First-principles data

LuScF6 (P-3m1) by SevenNet-l3i5+D3(BJ) (machine-learned potential) → elastic stiffness coefficient c44 32.21 GPa
trigonal Pb₂NiSe₂Te (P3m1, #156) by MACE-MPA-0 (machine-learned potential) (remark: doubtful: it relaxed to a cell whose proportions differ from the given one's by over 8%) → elastic stiffness coefficient c44 34.43 GPa
Ge4Sn (I-4m2) by PET-OMat-S (machine-learned potential) → elastic stiffness coefficient c44 43.23 GPa, ν_VRH 0.228, estimated Vickers hardness (empirical correlation) 5.071 GPa, speed of sound (longitudinal, polycrystalline) 4.300 km/s, vt (polycrystal) 2.553 km/s, Debye characteristic temperature from elastic data 282.7 K
rhombohedral ordered MgS₀.₅Te₀.₅ (R3m, #160) by PET-OMat-S (machine-learned potential) → elastic stiffness coefficient c44 10.30 GPa, ν_VRH 0.355, speed of sound (longitudinal, polycrystalline) 4.447 km/s, vt (polycrystal) 2.110 km/s, Debye characteristic temperature from elastic data 231.7 K
rhombohedral Rh₃Pb₂Te₂ (R3̄m, #166) by MACE-MPA-0 (machine-learned potential) → elastic stiffness coefficient c44 33.45 GPa, ν_VRH 0.290, speed of sound (longitudinal, polycrystalline) 3.193 km/s, vt (polycrystal) 1.737 km/s, Debye characteristic temperature from elastic data 204.4 K
cubic NbIr₃ (Pm3̄m, #221) by PBEsol → elastic stiffness coefficient c44 270.1 GPa
tetragonal Sr₂ScTaO₆ (P4/mmm, #123) by SevenNet-l3i5+D3(BJ) (machine-learned potential) → elastic stiffness coefficient c44 65.26 GPa
VO2 (P42/mnm), on the lattice of SnO2 by LDA → elastic stiffness coefficient c44 39.23 GPa, maximum site-projected spin moment 1.113 μB
B2 RuV by PBE → elastic stiffness coefficient c44 102.1 GPa, ν_VRH 0.354, speed of sound (longitudinal, polycrystalline) 6.215 km/s, vt (polycrystal) 2.956 km/s, Debye characteristic temperature from elastic data 415.3 K
L12 ScPt₃ (Pm3̄m, #221) by PBE → elastic stiffness coefficient c44 114.5 GPa, ν_VRH 0.297, speed of sound (longitudinal, polycrystalline) 4.445 km/s, vt (polycrystal) 2.387 km/s, Debye characteristic temperature from elastic data 314.6 K
rhombohedral W₃Mo₃Co₇ (R3m, #160) by PET-OMat-S (machine-learned potential) → elastic stiffness coefficient c44 94.75 GPa, ν_VRH 0.285, speed of sound (longitudinal, polycrystalline) 5.600 km/s, vt (polycrystal) 3.071 km/s, Debye characteristic temperature from elastic data 436.4 K
rhombohedral ordered ZnSn₀.₅Ge₀.₅O₃ (R3, #146) by MACE-MPA-0 (machine-learned potential) → elastic stiffness coefficient c44 20.57 GPa, ν_VRH 0.375, speed of sound (longitudinal, polycrystalline) 5.696 km/s, vt (polycrystal) 2.549 km/s, Debye characteristic temperature from elastic data 383.4 K
WZ InP by PET-MAD-S 1.6 (machine-learned potential) → elastic stiffness coefficient c44 24.47 GPa, ν_VRH 0.302, estimated Vickers hardness (empirical correlation) 4.495 GPa, speed of sound (longitudinal, polycrystalline) 4.721 km/s, vt (polycrystal) 2.515 km/s, Debye characteristic temperature from elastic data 283.4 K; vs measured: InP (F-43m): microindentation hardness = 4.1 GPa, longitudinal speed of sound = 5.13 km/s, transverse speed of sound = 3.08 km/s; InP (zincblende, F-43m): Poisson's ratio = 0.37 (single crystal, 300 K, stress and strain within (111) plane, derived from measured elastic constants, ultrasound velocity), Debye temperature = 321 K (0 K)
tetragonal YAl₇N₈ (P4/mmm, #123) by PET-OMat-S (machine-learned potential) → elastic stiffness coefficient c44 212.7 GPa
trigonal CdZn₂Te₃ (P3m1, #156) by PET-OMAD-S (machine-learned potential) → elastic stiffness coefficient c44 17.05 GPa, ν_VRH 0.311, speed of sound (longitudinal, polycrystalline) 3.509 km/s, vt (polycrystal) 1.839 km/s, Debye characteristic temperature from elastic data 197.0 K
Ca2Sb (I4/mmm), on the lattice of La2Sb by PET-OMAD-S (machine-learned potential) → elastic stiffness coefficient c44 21.19 GPa, ν_VRH 0.162, speed of sound (longitudinal, polycrystalline) 4.147 km/s, vt (polycrystal) 2.635 km/s, Debye characteristic temperature from elastic data 272.5 K
tetragonal InCuO (P4₃22, #95) by PBEsol → elastic stiffness coefficient c44 7.91 GPa, ν_VRH 0.469, speed of sound (longitudinal, polycrystalline) 2.969 km/s, vt (polycrystal) 0.714 km/s, Debye characteristic temperature from elastic data 92.97 K
rock-salt LaO (Fm-3m) by AM05 → elastic stiffness coefficient c44 53.46 GPa, ν_VRH 0.283, speed of sound (longitudinal, polycrystalline) 5.438 km/s, vt (polycrystal) 2.994 km/s, Debye characteristic temperature from elastic data 389.9 K; vs measured: Debye temperature = 305 K (polycrystal, calorimetric, normal-state heat capacity)
hexagonal LaCdGe (P6̄m2, #187) by PET-OMat-S (machine-learned potential) → elastic stiffness coefficient c44 40.99 GPa, ν_VRH 0.233, speed of sound (longitudinal, polycrystalline) 3.922 km/s, vt (polycrystal) 2.313 km/s, Debye characteristic temperature from elastic data 257.1 K
rhombohedral SrMgS₂ (R3̄m, #166) by MACE-MPA-0 (machine-learned potential) → elastic stiffness coefficient c44 36.47 GPa, ν_VRH 0.261, speed of sound (longitudinal, polycrystalline) 5.584 km/s, vt (polycrystal) 3.176 km/s, Debye characteristic temperature from elastic data 372.1 K
trigonal InGaAsBi (P3m1, #156) by SevenNet-l3i5 (machine-learned potential) → elastic stiffness coefficient c44 12.41 GPa, ν_VRH 0.355, speed of sound (longitudinal, polycrystalline) 2.960 km/s, vt (polycrystal) 1.402 km/s, Debye characteristic temperature from elastic data 148.0 K
cubic TaC by MS2 → elastic stiffness coefficient c44 182.7 GPa, ν_VRH 0.228, speed of sound (longitudinal, polycrystalline) 6.711 km/s, vt (polycrystal) 3.982 km/s, Debye characteristic temperature from elastic data 590.7 K; vs measured: C44 = 190 GPa (B1, single crystal, neutron data), Poisson's ratio = 0.25, Debye temperature = 590 K (rock salt, powder, calorimetric, specific heat)
rocksalt ScS by PBE → elastic stiffness coefficient c44 33.43 GPa, ν_VRH 0.273, speed of sound (longitudinal, polycrystalline) 6.894 km/s, vt (polycrystal) 3.855 km/s, Debye characteristic temperature from elastic data 489.7 K
cubic LiAg₂Ge (Fm3̄m, #225) by PBEsol → elastic stiffness coefficient c44 55.43 GPa, ν_VRH 0.349
Au (Fm-3m) by rev-vdW-DF2 → elastic stiffness coefficient c44 30.69 GPa, ν_VRH 0.437, speed of sound (longitudinal, polycrystalline) 3.138 km/s, vt (polycrystal) 1.048 km/s, Debye characteristic temperature from elastic data 136.7 K; vs measured: C44 = 45.4 GPa (single crystal, 0 K), Poisson's ratio = 0.42, longitudinal speed of sound = 3.2 km/s, transverse speed of sound = 1.2 km/s (polycrystal, 295 K), Debye temperature = 165 K (compiled low-temperature limit)
trigonal Ti₂Nb₃CrN₆ (P3m1, #156) by PET-OMat-S (machine-learned potential) → elastic stiffness coefficient c44 153.1 GPa
rocksalt LaSe (Fm3̄m, #225) by PBEsol → elastic stiffness coefficient c44 16.19 GPa
Co2Ag3 (R-3m) by EAM (force field) → elastic stiffness coefficient c44 43.10 GPa, ν_VRH 0.345, speed of sound (longitudinal, polycrystalline) 4.588 km/s, vt (polycrystal) 2.231 km/s, Debye characteristic temperature from elastic data 303.7 K
trigonal CdSiSb₂ (P3m1, #156) by PET-MAD-S 1.6 (machine-learned potential) → elastic stiffness coefficient c44 15.12 GPa, ν_VRH 0.355, speed of sound (longitudinal, polycrystalline) 3.506 km/s, vt (polycrystal) 1.661 km/s, Debye characteristic temperature from elastic data 176.9 K
trigonal TiMoC (P3m1, #156) by SevenNet-l3i5 (machine-learned potential) → elastic stiffness coefficient c44 80.39 GPa, ν_VRH 0.322, speed of sound (longitudinal, polycrystalline) 6.803 km/s, vt (polycrystal) 3.488 km/s, Debye characteristic temperature from elastic data 498.6 K
Al2PAs (P-4m2) by GFN1-xTB (tight binding) → elastic stiffness coefficient c44 44.09 GPa, ν_VRH 0.291, estimated Vickers hardness (empirical correlation) 5.051 GPa, speed of sound (longitudinal, polycrystalline) 6.060 km/s, vt (polycrystal) 3.288 km/s, Debye characteristic temperature from elastic data 393.1 K
trigonal CdBeSSe (P3m1, #156) by PET-OMAD-S (machine-learned potential) → elastic stiffness coefficient c44 22.88 GPa, ν_VRH 0.322, speed of sound (longitudinal, polycrystalline) 4.566 km/s, vt (polycrystal) 2.342 km/s, Debye characteristic temperature from elastic data 284.8 K